We ran MVS on a free-standing 2D crystal of SiSbSe$_{3}$ (R-3) (2 ML) and found that its ionization potential is 5.54 eV. We ran CAM-B3LYP on $\mathrm{Rb_{Cs}}$ in CsKZnSn (P2$_{1}$/m) (1/8 substitution) (remark: doubtful) and found that its calculated widest gap in the density of states around E$_{F}$ is 3.092 eV and its calculated gap between the highest occupied and lowest unoccupied levels is 3.092 eV. When $\mathrm{Se_{As}}$ (site 2 of 3) in In$_{6}$As$_{5}$Sb (P-1) (1/10 substitution) is calculated with r²SCAN, the substitutional energy is -1.04 eV. When neutral $\mathrm{Zn_{Mg}}$ in MgZn$_{2}$S$_{3}$ (I-4m2) (supercell of 30 atoms) is calculated with r²SCAN, the mean outward NN displacement Δr around the defect is -0.078 Å and the maximum displacement of a host atom from its unrelaxed position is 0.078 Å. We ran HSE06 on $\mathrm{As_{Ge}}$ (6-fold site) in titanite-type CaGe$_{2}$O$_{5}$ (C2/c) (1/8 substitution) and found that its calculated widest gap in the density of states around E$_{F}$ is 3.188 eV and its calculated gap between the highest occupied and lowest unoccupied levels is 0.000 eV. When the (10-10) Ta$_{2}$Mn$_{3}$Si surface (P6$_{3}$/mmc) (4.2 Å slab) is calculated with PBEsol, the magnetization M is 0.33 μB per atom. When Ti2CoCu3Al2 (Pm) is calculated with HSE06, the near-Fermi-level density of states (DOS, window half-width ≈ 0.4 eV) is 0.442 states/eV per atom. We ran HSE06 on the (001) V$_{3}$Cr$_{2}$ surface (I4/mmm) (7.3 Å slab) and found that its work function Φ is 3.96 eV. When $\mathrm{Lu_{Ti}}$ in tetragonal strontium titanium trioxide (1/8 substitution) is calculated with r²SCAN (remark: doubtful: the moment doesn't fit the electron count, so bands are partly filled on this k-mesh), the calculated widest gap in the density of states around E$_{F}$ is 2.329 eV and the calculated gap between the highest occupied and lowest unoccupied levels is 0.000 eV. As measured, undoped SrTiO3 (perovskite, I4/mcm) has a band gap of 3.22 eV (single crystal, 8 K, photoluminescence). When neutral $\mathrm{V_{Ir}}$ in Sr$_{2}$IrN$_{2}$ (I4/mmm) (supercell of 25 atoms) is calculated with vdW-DF2, the near-Fermi-level density of states (DOS, window half-width ≈ 0.4 eV) is 0.478 states/eV per atom. We ran vdW-DF3-opt1 on the (11-20) ordered Mg$_{0.25}$Cd$_{0.5}$Zn$_{0.25}$Se surface (P3m1) (10.5 Å slab) and found that its ionization potential is 5.96 eV. We ran r²SCAN on the (110) B3 aluminium arsenide surface (6.0 Å slab) and found that its CBM depth below vacuum is 4.98 eV. In the lab, AlAs (F-43m) shows an electron affinity of 3.5 eV (300 K). When CaIrAlGa$_{5}$ (P4mm) is calculated with SCAN+rVV10 (remark: doubtful: it includes the strain energy of another functional's geometry), the E$_{mix}$ (ref. CaIrGa$_{6}$ and CaIrAl$_{6}$, both P4/mmm) is 65.89 meV atom⁻¹. When $\mathrm{Al_{Co}}$ in CoPd$_{3}$Si$_{4}$ (Pm) (1/4 substitution) is calculated with MACE-MPA-0 (machine-learned potential), the substitutional energy is 1.37 eV. When LaPdSi$_{2}$ (Cmcm) is calculated with HSE06, the near-Fermi-level density of states (DOS, window half-width ≈ 0.4 eV) is 0.322 states/eV per atom. We ran rVV10 on $\mathrm{Sb_{Se}}$ (next to 1 Li and 3 Zn) in LiTlZnSe$_{2}$ (P3m1) (1/12 substitution) (remark: doubtful) and found that its total spin moment per cell is 0.351 μB and its maximum site-projected spin moment is 0.061 μB. We ran HSE06 on $\mathrm{Br_{O}}$ (site 3 of 3) in thortveitite (scandium pyrosilicate) (C2/m) (1/21 substitution) and found that its calculated widest gap in the density of states around E$_{F}$ is 4.828 eV, its calculated gap between the highest occupied and lowest unoccupied levels is 1.196 eV, its total spin moment per cell is 1 μB and its maximum site-projected spin moment is 0.312 μB. We ran rVV10 on ScSbS$_{3}$ (P2$_{1}$/m) and found that its bulk modulus is 38 GPa. When $\mathrm{In_{Ge}}$ (site 1 of 3) in a sheet of ordered GeS$_{0.25}$Se$_{0.75}$ (1/16 substitution) is calculated with sX-LDA (remark: doubtful: the k-mesh, or the interpolation on it, may be too coarse), the calculated widest gap in the density of states around E$_{F}$ is 0.345 eV, the total spin moment per cell is 1 μB and the maximum site-projected spin moment is 0.274 μB. When a free-standing 2D crystal of VS$_{2}$ (vanadium(IV) sulfide) (Cmce) (1 layer thick) is calculated with mBEEF, the magnetization M is 0.33 μB per atom. We ran r²SCAN on Y6BiSb2O6 (Fmmm) and found that its formation energy is -3.01 eV atom⁻¹. We ran PBEsol on MgYPd$_{5}$As$_{2}$ (P4/mmm) and found that its formation energy is -0.74 eV atom⁻¹. We ran PET-OMat-S (machine-learned potential) on TaRuRhGe (I-4m2) and found that its frequency of the lowest Γ-point optical mode (negative values denote imaginary frequencies) is 92.84 cm-1. When Pt$_{2}$Ag (P2$_{1}$/m) is calculated with mBEEF, the near-Fermi-level density of states (DOS, window half-width ≈ 0.4 eV) is 0.959 states/eV per atom. When the (100) LaPt surface (Cmcm) (3.9 Å slab) is calculated with GAM (remark: doubtful: it includes the strain energy of another functional's geometry), the surface energy is 0.79 J/m2. When H$_{4}$FeO$_{2}$Br$_{2}$ (C2/m) is calculated with PBEsol, the maximum site-projected spin moment is 3.368 μB. When $\mathrm{N_{S}}$ (site 3 of 4) in ordered TiSnS$_{2.5}$Se$_{1.5}$ (Cm) (1/10 substitution) is calculated with LDA, the calculated gap between the highest occupied and lowest unoccupied levels is 0.000 eV. We ran r²SCAN on the (110) surface of Ba2Zr3O8 (C2/m) (5.7 Å film) and found that its calculated band-gap energy is 3.92 eV. When $\mathrm{Se_{Br}}$ in PdBr$_{2}$ (palladous bromide) (P4$_{2}$/mnm) (x_Se = 12.5%) is calculated with LDA, the near-Fermi-level density of states (DOS, window half-width ≈ 0.4 eV) is 0.583 states/eV per atom. When the (100) Cs$_{4}$RuO$_{4}$ surface (I4/m) (4.3 Å slab) is calculated with PBEsol (remark: not the ground state), the ionization potential is 1.54 eV. We ran HSE06 on neutral $\mathrm{V_{O}}$ in Ba$_{5}$Bi$_{3}$O (Fmmm) (36-atom cell, μ$_{i}$ = μ$_{i}$(pure element)) (remark: doubtful: it includes the strain energy of another functional's geometry) and found that its defect formation enthalpy ΔH$_{f}$ is 4.60 eV. We ran r2SCAN+rVV10 on ordered Ta$_{0.2}$Nb$_{0.8}$N (Cm) (remark: doubtful: it includes the strain energy of another functional's geometry) and found that its formation energy is -1.46 eV atom⁻¹.